Simulation summary

With vdW-DF, we obtain for Ta2NbP3 (P-62c) a calculated band gap of 0.00 eV. Calculations on an atomically thin sheet of ZrSSe (constrained to the SnSSe lattice) with MACE-MPA-0 (machine-learned potential) yield a lowest optical phonon at the zone centre (negative if imaginary) of 116.6 cm⁻¹. With PBEsol, we obtain for fluorite calcium difluoride (+3% [001] uniaxial strain, lateral dimensions fixed) a static dielectric constant of 8.6. In experiments on unstrained CaF2 (Fm-3m), the static permittivity is 6.47. Calculations on Zn2Sn3O8 (C2/m) with LDA yield a calculated band gap of 1.46 eV. Calculations on La2MnTiO6 (P4/mmm) with CHGNet 0.3.0 (machine-learned potential) (remark: without LO-TO splitting) yield a highest zone-center phonon frequency of 701 cm-1. Calculations on AlGaO3 (R3c) (+0.5% uniaxial strain along [0001]) with PBEsol yield a hole mass (harmonic mean over directions) of 1.461 m_e and an energy relative to the unstrained cell of 0.200 meV/atom. With PBE, we obtain for TaNbO4 (Cmmm) a density of states within about 0.2 eV of the Fermi level of 0.485 states/eV per atom. With PBE, we obtain for Sc4AlN5 (I4/mmm) (at 10 GPa) a lowest optical phonon at the zone centre (negative if imaginary) of 109.4 cm⁻¹. With HSE06, we obtain for copper antimony disulphide (CuSbS2) (Pnma) (under uniaxial strain of +0.5% in the [001] direction) a calculated smallest direct gap of 1.850 eV. Experimentally, unstrained CuSbS2 (Pnma) has a smallest direct gap of 1.6 eV (300 K, optical absorption). Calculations on 2H-SiC (P63mc) (started as wurtzite) with revTPSS (remark: doubtful: it includes the strain energy of another functional's geometry) yield a formation energy of -0.36 eV/atom. Experimentally, SiC (phase not stated) has a formation enthalpy of -65.3 kJ/mol (298 K). Calculations on EuSn3 (P4/mmm) with WC yield a net magnetic moment of 0.00 μB/atom. Calculations on WMoO6 (P4cc) with PBE (remark: doubtful: it includes the strain energy of another functional's geometry) yield a formation energy of -2.03 eV/atom. Calculations on Ru3Cu4Al3 (Pm) (at 10 GPa) with PBEsol yield a density of states within about 0.2 eV of the Fermi level of 0.509 states/eV per atom. With HSE06@PBE, we obtain for α-Si3N4 (P31c) (-1.5% biaxial strain in the (11-20) plane) a calculated band gap of 5.96 eV. As measured, unstrained Si3N4 (P31c) has an optical gap of 5.6 eV (powder, diffuse reflectance edge). With PBE, we obtain for IrCo3GeSi3 (R3) (at a pressure of 10 GPa) a calculated band gap of 0.00 eV. With PBEsol, we obtain for InAlSb2 (I-42d) (+3% isotropic strain within the (001) plane) a volume of 32.6 Å³/atom. With PET-OMAD-S (machine-learned potential), we obtain for Sn2GeTe3 (P-3m1) a formation energy of -0.23 eV/atom. Calculations on fluorite-type magnesium difluoride with MACE-MPA-0 (machine-learned potential) yield a bulk modulus of 99 GPa. Experimentally, MgF2 (P42/mnm) has a bulk modulus of 102 GPa (298 K). Calculations on Sb2TaMoO8 (I-4) with PBE yield a calculated band gap of 0.00 eV. With HSE06, we obtain for rutile iron difluoride (P4_2/mnm) (+1% isotropic strain within the (001) plane) a calculated smallest direct gap of 3.922 eV and a largest spin moment on one atom of 3.726 μB. As measured, unstrained FeF2 (P42/mnm) has an ordered moment of 4 μB (for Fe, 23 K). With LDA (VWN), we obtain for MoNbCN (R3m) a density of states within about 0.2 eV of the Fermi level of 0.395 states/eV per atom. With PBEsol, we obtain for GeSiCSn (Cm) a density of states within about 0.2 eV of the Fermi level of 0.312 states/eV per atom. With r²SCAN, we obtain for Ru2PdNiSi8 (P2/m) a volume of 14.6 Å³/atom. Calculations on K3Mn2ZnF9 (P4/mmm) with r²SCAN yield a largest spin moment on one atom of 4.620 μB.